GGA-PBEsol run on cubic rhodium (Rh) [Fm-3m, #225], neutral single vacancy (V_Rh), 27 atoms/cell finished: mean radial displacement of the defect's first coordination shell (positive outward) = -0.028 Å, max. displacement of host atoms = 0.028 Å
r²SCAN run on rhombohedral hafnium nitride iodide (HfNI) [R-3m, #166], 2D form, 2-layer finished: E_vac − E_CBM = 4.0 eV
HSE06@PBE run on SnSi2Ge3 [Imm2], (010) surface, 18.2 Å film, hydrogen-capped finished: computed band gap = 1.0 eV
r2SCAN+D3(BJ) run on monoclinic SnSSe [Cm, #8], 2D form, 2-layer finished: energy of cleavage = 0.3 J/m^2
LDA run on ferroelectric LiNbO3 [R3c], (11-20) surface, 5.2 Å film (remark: doubtful: it includes the strain energy of another functional's geometry) finished: surface energy σ = 1.3 J/m^2
GGA-PBE run on orthorhombic Ni2GeSi [Pmc2_1, #26], (0 1 0)-oriented surface, 11.5 Å slab finished: avg. NN distance r_NN = 2.305 Å, separation of the film's two opposite outermost atomic planes = 9.993 Å, minimum interatomic distance = 2.229 Å
MACE-MPA-0 (machine-learned potential) run on trigonal B6N3As2P [P31m, #157] finished: transverse sound velocity v_t of the polycrystalline aggregate = 4.639 km s⁻¹, Θ_D (elastic) = 724.2 K
r2SCAN+D3(BJ) run on Heusler LiPd2Ge [Fm-3m, #225], neutral lithium on the palladium site (Li_Pd), vs. pure elements, 32 atoms/cell finished: E_f = 0.1 eV
MACE-MPA-0 (machine-learned potential) run on YSc2N3 [Cmcm] finished: formation energy = -1.8 eV atom⁻¹
HSE06@PBE run on α-quartz SiO2 [P3121], (0001) surface, 5.5 Å film finished: E_vac − E_CBM = 4.3 eV [measured: SiO2 (amorphous): electron affinity 0.9 eV (298 K)]
LDA run on trigonal TiMoN2 [P-3m1, #164], (10-10)-oriented surface, 7.4 Å slab (remark: doubtful: it includes the strain energy of another functional's geometry) finished: surface energy σ = 2.5 J/m^2
revPBE run on Cu2O [Pn-3m], (111) surface, 7.3 Å film finished: ionization energy = 4.6 eV [measured: ionisation energy 5.78 eV ((111) face, 90 K, 6 eV laser photoemission)]
r2SCAN+rVV10 run on AlN [F-43m], (110) surface, 4.6 Å film finished: ionization energy = 5.3 eV [measured: AlN (P63mc): ionisation energy 9.5 eV (air-exposed epitaxial film, unchanged after sputter and anneal, synchrotron ARUPS)]
PET-MAD-S 1.6 (machine-learned potential) run on SiGe7 [P-43m] finished: mixing enthalpy (reference states: Si and Ge, both in space group Fd-3m) = 1.223 meV atom⁻¹
PW91 run on monoclinic NbWS4 [Pm, #6], 2D form, 2-layer finished: E_vac − E_F = 6.0 eV
GGA-PBEsol run on α-quartz germanium dioxide finished: total (electronic + ionic) dielectric constant = 6 [measured: GeO2 (P42/mnm): static permittivity 14.5 (single crystal, in the basal plane, infrared reflectance)]
PW91 run on monoclinic Be4HfTi3Si4 [P2/m, #10] finished: density of states within about 0.4 eV of the Fermi energy = 0.277 states/eV per atom
HSE06@PBE run on tetragonal silicon disulfide [I-42d, #122], (1 1 0)-oriented surface, 12.0 Å slab finished: computed minimum direct energy gap = 3.626 eV
GGA-PBEsol run on Zr3TiO8 [I-42m], neutral O vacancy (3-fold site), 24-atom cell, from the pure elements finished: E_f = 5.8 eV
LDA run on monoclinic H12CrN4Cl2I [C2/m, #12], neutral chlorine vacancy (V_Cl), 40 atoms/cell finished: net spin magnetic moment per cell = 7 μ_B, maximum atom-resolved spin moment = 4.014 μ_B
GGA-PBEsol run on tetragonal HfNi2Si2 [I4/mmm, #139], (1 0 0)-oriented surface, 3.7 Å slab finished: E_vac − E_F = 4.5 eV
GGA-PBE run on 1T-platinum diselenide finished: density of states within about 0.2 eV of the Fermi energy = 0.238 states/eV per atom, mean carrier speed at the Fermi energy = 4.787 10⁵ m/s
r²SCAN run on CsKSnCl6 [F-43m] finished: m_e* = 0.52 m_0
PET-OMat-S (machine-learned potential) run on MoAg [P21/m], (010) surface, 12.3 Å film finished: surface energy σ = 1.7 J/m^2
GGA-PBEsol run on Pt2Mo-type VNi2 finished: mean atomic volume = 11 Å^3/atom [measured: volume 11.57 Å³/atom (diffraction)]
PBE+D3(BJ) run on MgCdZn2S4 [P3m1], (11-20) surface, 9.8 Å film finished: computed band gap = 2.5 eV
HSE06@PBE run on monoclinic Hf2ZrS2Se4 [Cm, #8], 2D form, 2-layer finished: ionization energy = 6.0 eV
HSE06@PBE run on chalcopyrite ZnSnP2 [I-42d] finished: computed minimum direct energy gap = 1.671 eV [measured: band gap 1.62 eV]
PBEsol+D3(BJ) run on trigonal In4Se3S [P3m1, #156], silicon-on-indium substitution (Si_In) (site 3 of 4), 1 out of 16 (remark: doubtful: the moment doesn't fit the electron count, so bands are partly filled on this k-mesh) finished: net spin magnetic moment per cell = 0.775 μ_B, maximum atom-resolved spin moment = 0.091 μ_B
GGA-PBEsol run on rhombohedral Cd3HgSTe3 [R3m, #160] (remark: doubtful: the gap is so narrow that the bands may be inverted) finished: m_e* = 0.03 m_0
PBE+D3(BJ) run on GaBNP [P-6m2], C substituting for N, 1 in 9 finished: net spin magnetic moment per cell = 0.999 μ_B, maximum atom-resolved spin moment = 0.335 μ_B
rev-vdW-DF2 run on Nb2TiC3 [P-3m1] finished: density of states within about 0.4 eV of the Fermi energy = 0.339 states/eV per atom